First-principles data

At the DFT-PBEsol level, tetragonal Al2NiRu in P4/mmm, no. 123 shows a volume per atom of 12.5 Å³/atom.
At the DFT-r2SCAN level, tetragonal CdSe in P42/mnm, no. 136 shows a volume per atom of 30.4 Å³/atom. Experiment gives CdSe (P63mc) a volume of 28.05 Å³/atom (diffraction).
At the DFT-PBEsol level, TiMnCoPt in Pmmm shows a volume per atom of 13.0 Å³/atom.
At the rev-vdW-DF2 level, AgNCO in P21/m (at 1.5 GPa) shows a volume per atom of 13.9 Å³/atom. As measured, AgNCO (P21/m) at ambient pressure has a volume of 14.89 Å³/atom (diffraction).
At the PET-OMAD-S (machine-learned potential) level, orthorhombic Ag2PdSe in Cmcm, no. 63 (biaxially strained by -0.75% in the (001) plane) shows a volume per atom of 17.6 Å³/atom.
According to DFT-PBEsol, tetragonal Al2CrFe2Ir2Ti in P-4m2, no. 115 (remark: not the ground state) has a volume per atom of 12.7 Å³/atom.
At the MACE-MPA-0 (machine-learned potential) level, double perovskite Ba2LuO6Ru (initial space group P-1) (remark: not the ground state) shows a volume per atom of 14.6 Å³/atom. Experiment gives Ba2LuO6Ru (Fm-3m) a volume of 14.15 Å³/atom (diffraction).
According to PET-OMAD-S (machine-learned potential), tetragonal Bi5S4Si in I4/m, no. 87 has a volume per atom of 25.1 Å³/atom.
According to DFT-HSE06, La4GeSi3 in Pmm2 has a volume per atom of 26.0 Å³/atom.
According to EAM (force field), cubic Co2Ta in Fd-3m, no. 227 (biaxially strained by +0.75% in the (001) plane) has a volume per atom of 13.1 Å³/atom. Measurements on unstrained Co2Ta (Fd-3m) find a volume of 12.59 Å³/atom (diffraction).
According to r²SCAN+SOC, orthorhombic MoTi2Zn2Zr in Cmmm, no. 65 (+3% strain applied along the [001] axis) has a volume per atom of 16.6 Å³/atom.
At the rev-vdW-DF2 level, trigonal HfS2Te2W in P-3m1, no. 164 (biaxially strained by -1% in the (0001) plane) shows a volume per atom of 21.9 Å³/atom.
At the r²SCAN+rVV10 level, rhombohedral AuF6Ni in R-3, no. 148 shows a volume per atom of 12.0 Å³/atom.
According to BEEF-vdW, rhombohedral Na3Te4V in R3m, no. 160 has a volume per atom of 31.4 Å³/atom.
At the rVV10 level, triclinic C4H5N3Te in P-1, no. 2 shows a volume per atom of 11.5 Å³/atom.
According to LAK, NbRuFeIn in F-43m has a volume per atom of 16.0 Å³/atom.
At the DFT-PBEsol level, tetragonal Mg2S4Sn in I-42m, no. 121 (biaxially strained by +2.4% in the (100) plane) shows a volume per atom of 25.3 Å³/atom.
At the SevenNet-l3i5 (machine-learned potential) level, trigonal Au4In3Sb3 in P3m1, no. 156 (biaxially strained by +2% in the (0001) plane) shows a volume per atom of 25.2 Å³/atom.
At the DFT-HSE06 level, La2Mg6SiGe in Amm2 shows a volume per atom of 24.3 Å³/atom.
At the DFT-r2SCAN level, trigonal NbV5 in P-3m1, no. 164 (-2% strain applied along the [0001] axis) shows a volume per atom of 14.1 Å³/atom.
At the DFT-PBEsol level, cubic PuTl3 in Pm-3m, no. 221 shows a volume per atom of 25.7 Å³/atom.
According to PET-OMat-S (machine-learned potential), BaSr2CaS4 in Cmmm has a volume per atom of 28.1 Å³/atom.
According to SevenNet-l3i5 (machine-learned potential), tetragonal Pt4Rh5 in I4/mmm, no. 139 (+1.5% strain applied along the [110] axis) has a volume per atom of 14.9 Å³/atom.
According to r²SCAN+D3(BJ), monoclinic MnO4Pd in C2/m, no. 12 has a volume per atom of 11.0 Å³/atom.